First-principles data

C16H24AgKN4O12 [I4/m] | r²SCAN+rVV10 | volume 9.1 Å^3/atom; vs measured: volume 9.69 Å³/atom (100 K, diffraction)
magnesium zirconium titanium nitride (Mg₃ZrTi₂N₆) [C2/m] | r2SCAN | volume 10.3 Å^3/atom
barium yttrium silicide (BaY₂Si₆) [P6/mmm] | r2SCAN | volume 21.1 Å^3/atom
La₆CuIn₅ intermetallic [Cmmm] | r2SCAN | volume 30.1 Å^3/atom
SrHf(PO₄)₂ [C2/c] | r2SCAN | volume 13.9 Å^3/atom
barium indium tin bromide (BaIn₂SnBr₆) [R3] | r²SCAN+rVV10 | volume 34.6 Å^3/atom
Cs2Sn2ICl5 [Amm2] | r²SCAN+rVV10 | volume 36.2 Å^3/atom
NaCl-type neodymium monobismuthide | r²SCAN+rVV10 | volume 33.9 Å^3/atom; vs measured: volume 33.14 Å³/atom (diffraction)